First-principles data

r2SCAN meta-GGA run on HfMoN [P3m1] finished: bulk modulus B = 237 GPa
DFT (PBEsol) run on AlBP2 [P3m1], +3% uniaxial strain along [1-100] finished: unit-cell parameter a = 3.560 Å, c-axis length = 5.966 Å, density = 2.576 g cm⁻³, average nearest-neighbor distance = 2.083 Å, shortest center-to-vertex distance in the B coordination polyhedron = 1.978 Å, largest B–ligand distance in the first coordination shell = 2.166 Å
DFT (PBE) run on ordered Sn0.5Si0.5O2 [Cmmm, orthorhombic] finished: average volume per atom = 10 Å3/atom
PET-OMAD-S (machine-learned potential) run on rhombohedral barium metatitanate [R3m, rhombohedral], at 2.5 gigapascals finished: isotropic average of the lattice thermal conductivity tensor at room temperature = 6.907 W m-1 K-1, κph(300 K) perpendicular to the c axis = 6.832 W m-1 K-1, lattice thermal conductivity in the c direction at room temperature = 7.057 W m-1 K-1, isotopically pure lattice thermal conductivity κ_pure at room temperature, averaged over x, y and z = 6.936 W m-1 K-1; vs measured: BaTiO3 (P4mm) at ambient pressure: thermal conductivity = 0.048 W/(cm K) (polycrystal, 300 K), thermal conductivity = 4.2 W/(m K) (single crystal, in the basal plane, 295 K, scanning thermal microscopy), thermal conductivity = 2.6 W/(m K) (single crystal, along c, 295 K, frequency-domain thermoreflectance)
WC run on ordered Mg0.5Hg0.5S [P-4m2, tetragonal] finished: harmonic average of the effective mass of holes over crystal directions = 0.339 m₀
WC run on B2 ruthenium monoaluminide, -3% isotropic strain within the (001) plane finished: resistivity–mean free path product in the basal plane = 5.307 10⁻¹⁶ Ω m², product of resistivity and electron mean free path along the c direction = 5.669 10⁻¹⁶ Ω m²
DFT (PBEsol) run on TaAl3 [I4/mmm], on the lattice of HfAl3 finished: product of resistivity and electron mean free path along the c direction = 37.26 10⁻¹⁶ Ω m²
r2SCAN meta-GGA run on SrAg2Ge2 [I4/mmm], on the lattice of SrAg2Si2 finished: electronic DOS in a window of about ±0.2 eV centered on the Fermi energy = 0.283 states/eV per atom
PET-OMAD-S (machine-learned potential) run on La1 Pt5 [P6/mmm, hexagonal] finished: heat of formation = -0.6 eV atom⁻¹
r2SCAN meta-GGA run on Ag1 In2 Ni1 [Fm-3m, cubic] finished: electronic DOS in a window of about ±0.2 eV centered on the Fermi energy = 0.254 states/eV per atom, average Fermi velocity = 10.96 10⁵ m/s, orientationally averaged unscreened plasma frequency = 7.031 eV, mean ρ0 × λ over crystal directions = 11.39 10⁻¹⁶ Ω m²
DFT (PBEsol) run on Al2 Ca1 Si2 [P-3m1, trigonal] finished: bulk modulus B = 65 GPa
WC run on rock-salt HfN [Fm-3m] finished: electronic DOS in a window of about ±0.2 eV centered on the Fermi energy = 0.295 states/eV per atom, average Fermi velocity = 11.23 10⁵ m/s
r2SCAN meta-GGA run on K2Te [Fm-3m], -2% biaxial strain in the (001) plane finished: total energy per atom referenced to zero strain = 3.118 meV atom⁻¹, average of the two in-plane principal stresses (tension taken as positive) = -0.535 GPa
DFT (PBEsol) run on pyrite-type rhodium disulphide finished: electronic DOS in a window of about ±0.4 eV centered on the Fermi energy = 0.702 states/eV per atom, Voigt–Reuss–Hill shear modulus = 58.67 GPa, E_Hill = 155.6 GPa, c11 = 265.8 GPa, c12 = 90.74 GPa, c44 = 44.66 GPa
GW (G0W0 from PBEsol) run on LT-TiPtGe finished: calculated minimum vertical band gap = 2.206 eV
DFT (PBEsol) run on B2 MgAu [Pm-3m, cubic], under uniaxial strain of -2.4% in the [001] direction finished: softest optical mode frequency at q = 0 (negative if unstable) = 202.9 cm⁻¹, ab-plane electron-phonon resistivity at room temperature = 5.671 uOhm cm, 300 K lattice-scattering resistivity along c = 5.713 uOhm cm, electron-phonon coupling parameter = 0.370, mean free path le of conduction electrons at room temperature = 16.57 nm